| compound | space group | system | functional | remark | result | expt. |
|---|---|---|---|---|---|---|
| (112̄0)-oriented LiMnIrO₆ surface | P312, No. 149 | 10.0 Å slab | r2SCAN+rVV10 | - | magnetization M 0.4 μB per atom | - |
| SnTe₃ | P4/mmm, No. 123 | indium incorporated on the tin sublattice, substituted fraction x = 1/8 | SOGGA11 | - | density of states within about 0.4 eV of the Fermi energy 0.518 states/eV per atom | - |
| MgSc₃Pt₂ | Pmc2₁, No. 26 | neutral magnesium-on-platinum antisite defect (next to 4 Mg and 5 Sc), 24-site supercell | optB88-vdW | - | density of states within about 0.4 eV of the Fermi energy 0.818 states/eV per atom | - |
| (112̄0)-oriented ScInAl surface | P6̄m2, No. 187 | 13.9 Å slab | r²SCAN | - | mean nearest-neighbour distance 2.842 Å; height difference between the highest and lowest nuclei in the film 12.21 Å; minimum distance between any two atoms 2.687 Å | - |
| GaAl₃P₃Sb | P3m1, No. 156 | neutral gallium vacancy, 32-atom supercell, referenced to the pure elements | optB86b-vdW | doubtful: it includes the strain energy of another functional's geometry | E_f 3.0 eV | - |
| Ba₃SrZn₈Al₂Sn₆ | Fmm2, No. 42 | - | GGA-PBEsol | - | mean atomic volume 23 Å³/atom | - |
| Zr₂CoSi | Pmc2₁, No. 26 | - | optB88-vdW | - | calculated VBM–CBM gap 0.0 eV | - |
| Sr3IrO6 | P21/c | - | GGA-PBEsol | not the ground state; doubtful: two programs disagree under PBEsol | highest spin moment of any atom 1.287 Bohr magnetons | - |
| Cd₅HgSeTe₅ | P3m1, No. 156 | - | r²SCAN | - | lattice parameter along the a axis 4.588 Å; unit-cell edge length c 22.52 Å | - |
| (110)-oriented Pd₃Cu₂ surface | P4/mmm, No. 123 | 7.7 Å slab | HSEsol | doubtful | density of states within about 0.2 eV of the Fermi energy 0.493 states/eV per atom | - |
| (100)-oriented BaZrN₂ surface | P4/nmm, No. 129 | 4.1 Å slab | GW (G₀W₀@r2SCAN) | - | calculated VBM–CBM gap 2.5 eV | bulk BaZrN2 (P4/nmm): band gap = 1.97 eV (polycrystal, optical absorption edge) |
| La3Pt4Zn4 | C2/m | neutral La-on-Pt antisite (next to 2 Zn), 33-atom cell, from the pure elements | PET-MAD-S 1.6 (machine-learned potential) | - | E_f 3.5 eV | - |
| Ba₄NiSbO₈ | Cmmm, No. 65 | - | SOGGA11 | - | highest spin moment of any atom 0.816 Bohr magnetons | - |
| W₈Mo | I4/mmm, No. 139 | - | GGA-PBEsol | - | mean atomic volume 16 Å³/atom | - |
| Ta₂WMn | Fm3̄m, No. 225 | - | GGA-PBEsol | - | density of states within about 0.2 eV of the Fermi energy 0.621 states/eV per atom; average Fermi velocity 4.958 10⁵ m/s | - |
| (101̄0)-oriented Ag₃Sn surface | P6₃/mmc, No. 194 | 10.3 Å slab | HSE06 | doubtful | density of states within about 0.2 eV of the Fermi energy 0.348 states/eV per atom | - |
| MgRhCuSn | F4̄3m, No. 216 | indium incorporated on the tin sublattice, 25% In-doped | HSE06 | doubtful | density of states within about 0.4 eV of the Fermi energy 0.283 states/eV per atom | - |
| RbAg₂FeV₂O₈ | P3̄, No. 147 | neutral iron self-interstitial, 42-atom supercell, referenced to the pure elements | vdW-DF2 | not the ground state; doubtful: it includes the strain energy of another functional's geometry | E_f 1.7 eV | - |
| (101)-oriented Au₂SiTe₄ surface | I4̄2m, No. 121 | 10.4 Å slab | r²SCAN | - | work function φ 5.1 eV | - |
| BaMgIn₃ | I4̄m2, No. 119 | - | r²SCAN | - | mean atomic volume 29 Å³/atom | - |
| Cd6Se5Te | P31m | - | r²SCAN | - | mean atomic volume 30 Å³/atom | - |
| TeSe₂ | C2, No. 5 | two-dimensional structure, N = 5 layers | GW (G₀W₀@r2SCAN) | - | calculated VBM–CBM gap 1.8 eV | - |
| zirconium diboride | - | film with its surfaces parallel to the (101̄1) planes, approximately 13 Å thick | v2-sregTM | - | work function φ 4.2 eV | - |
| ZrRh₃Ge₂ | P6₃/mmc, No. 194 | - | LDA | - | calculated VBM–CBM gap 0.0 eV | - |